Simulation summary

At the PBE level, Cd2STe [P3m1, No. 156] (remark: doubtful: the gap is so narrow that the bands may be crossed or inverted) shows a computed smallest direct gap of 0.023 eV.
In experiments on unstrained CaO (NaCl structure, Fm-3m), the smallest direct gap is 6.88 eV (2 K, at X). According to HSE06, CaO (ε_biax = +1.2% in the (001) plane) has a computed smallest direct gap of 5.658 eV.
In the lab, PbTe (Fm-3m) shows a smallest direct gap of 0.32 eV (rocksalt, 300 K). At the PBE level, rocksalt PbTe shows a computed smallest direct gap of 0.801 eV.
Experiment gives BaCd2As2 (P-3m1) a band gap of 0.73 eV (powder, photoluminescence). At the HSE06@PBE level, CaAl2Si2-type BaCd2As2 [P-3m1, No. 164] shows a computed smallest direct gap of 0.926 eV.
At the GW (G₀W₀@PBE) level, Li3As [Fm-3m, No. 225] shows a computed smallest direct gap of 3.453 eV.
At the PBE level, trigonal Mg3Sb2 (remark: doubtful: the gap is so narrow that the bands may be crossed or inverted) shows a computed smallest direct gap of 1.047 eV.
According to HSE06, Li2CN2 [I4/mmm] (+3% biaxial strain in the (001) plane) has a computed smallest direct gap of 4.830 eV.
At the PBEsol level, In2PAs [P-4m2, No. 115] (remark: doubtful: the gap is so narrow that the bands may be crossed or inverted) shows a computed smallest direct gap of 0.046 eV.
According to HSE06@PBE, CsAu [Pm-3m, No. 221] (ε_biax = +2.4% in the (110) plane, all other strains zero) has a computed smallest direct gap of 1.613 eV.
Experiment gives unstrained ZnGeN2 (Pna21) a band gap of 3.4 eV (direct). According to PBE0@PBE, ZnGeN2 [R-3m, No. 166] (ε_biax = -3.6% in the (0001) plane) has a computed smallest direct gap of 3.289 eV.
At the r2SCAN level, löllingite (FeAs2) ([100] axis strained by +3%, remaining dimensions unchanged) shows a computed smallest direct gap of 0.642 eV.
In experiments on Sr2YTaO6 (P21/c), the band gap is 4.7 eV (powder, diffuse reflectance). At the HSE06@PBE level, Sr2YTaO6 [I4/m, No. 87] shows a computed smallest direct gap of 5.818 eV.